Computed values

Ge2Si (P3m1), (11-20) surface, 4.0 Å film, hydrogen-capped by HSE06@PBE => ionization potential (IP) 5.36 eV
CuSbPCl (P3m1), sheet, 1 layer by DFT (LDA) (remark: doubtful) => ionization potential (IP) 6.22 eV
AlN (F4̄3m, no. 216), (110) face, 6.2 Å film by HSE06@PBE => ionization potential (IP) 6.64 eV; vs measured: AlN (P63mc): ionisation energy 9.5 eV (air-exposed epitaxial film, unchanged after sputter and anneal, synchrotron ARUPS)
CdSnCl₄ (C2/m, no. 12), freestanding sheet, 1 layer by DFT (LDA) => ionization potential (IP) 6.89 eV
β-Si₃N₄ (P6₃/m, no. 176), (0001) face, 5.9 Å film by HSE06@PBE => ionization potential (IP) 7.05 eV
InCu₃O₂ (R3̄m, no. 166), (0001) face, 13.1 Å film by DFT-PBEsol => ionization potential (IP) 4.27 eV
Hg₃AsSe₃SI (P6₃mc, no. 186), freestanding sheet, 2 layers by HSE06@PBE (remark: doubtful) => ionization potential (IP) 5.78 eV
MgZn₂O₃ (P3m1, no. 156), (112̄0) face, 8.1 Å film by PBE+D3(BJ) => ionization potential (IP) 5.68 eV
InGaAlP₃ (Cm, no. 8), (010) face, 8.0 Å film by DFT-PBE => ionization potential (IP) 5.47 eV
ordered In₀.₂Ga₀.₈Sb (R3m, no. 160), (112̄0) face, 8.9 Å film by PBE+D3(BJ) => ionization potential (IP) 4.45 eV
ordered CaSe₀.₅Te₀.₅ (R3̄m, no. 166), (112̄0) face, 4.4 Å film by DFT-PBE => ionization potential (IP) 4.91 eV
LuTlAsCl (R3m, no. 160), freestanding sheet, 2 layers by HSE06@PBE (remark: doubtful) => ionization potential (IP) 5.39 eV
YSc₂In₂N₅ (C2/m, no. 12), (100) face, 14.0 Å film by HSEsol => ionization potential (IP) 5.22 eV
ordered AlP₀.₆As₀.₄, (100)-oriented slab, about 8 Å thick ({110} on the underlying cubic axes), with Sb for the outermost As by hybrid DFT (HSE06) => ionization potential (IP) 5.90 eV
ordered Mg₀.₅Zn₀.₅Te (P3m1, no. 156), (112̄0) face, 11.2 Å film by PBE0@PBE => ionization potential (IP) 6.42 eV
MgZnO2, (110) film, about 8 Å thick ({100} on the underlying cubic axes), with Be for the outermost Zn by DFT-PBEsol => ionization potential (IP) 5.59 eV
BNbO₄ (I4₁/amd, no. 141), (110) face, 4.4 Å film by DFT-PBE => ionization potential (IP) 7.83 eV
ordered MgS₀.₆Te₀.₄ (I4̄m2, no. 119), (100) face, 6.4 Å film by DFT-PBE => ionization potential (IP) 5.18 eV
InGa3As3Sb (Cm), (010) surface, 4.2 Å film by DFT-PBEsol => ionization potential (IP) 5.12 eV
InAlAsSb (P3m1, no. 156), (112̄0) face, 8.6 Å film by DFT-PBEsol => ionization potential (IP) 5.08 eV
zinc blende ZnS, (110) face, 5.8 Å film by DFT-PBE => ionization potential (IP) 6.03 eV; vs measured: ionisation energy 7.5 eV ((110) face, photoemission)
ordered Ga₀.₅Al₀.₅As (P3m1, no. 156), (112̄0) face, 4.0 Å film by PBE+D3 => ionization potential (IP) 5.51 eV
Ge₂SiC (P3m1, no. 156), (112̄0) face, 3.5 Å film by DFT (r2SCAN) => ionization potential (IP) 4.97 eV
MoTe2, sheet by DFT-PBE => ionization potential (IP) 4.17 eV
BiSbSeTe2 (C2/m), sheet, 2 layers by HSE06@PBE => ionization potential (IP) 5.00 eV
YAlO₃ (R3̄c, no. 167), (112̄0) face, 10.6 Å film by HSE06@PBE => ionization potential (IP) 7.74 eV
MgTe, (101̄0)-oriented slab, about 7 Å thick, with S for the outermost Te by DFT-PBE => ionization potential (IP) 5.42 eV
zinc blende Si₀.₅Ge₀.₅, (110) face, 5.9 Å film, hydrogen-capped by HSE06@PBE => ionization potential (IP) 5.05 eV
tetragonal GeO₂, (100) face, 11.1 Å film by DFT-PBEsol => ionization potential (IP) 8.38 eV
alpha-quartz SiO₂ (P3₁21, no. 152), (101̄0) face, 10.0 Å film by DFT-PBEsol => ionization potential (IP) 7.85 eV; vs measured: SiO2 (amorphous): ionisation energy 9.4 eV
Bi₂O₂Se (I4/mmm, no. 139), (101) face, 7.4 Å film by PBE+D3(BJ) => ionization potential (IP) 4.75 eV; vs measured: Bi2O2Se (I4/mmm): ionisation energy 5.1 eV (n-type, valence band level)
6R-PbI₂ (R3̄m, no. 166), freestanding sheet, 2 layers by PBE+D3(BJ) => ionization potential (IP) 6.24 eV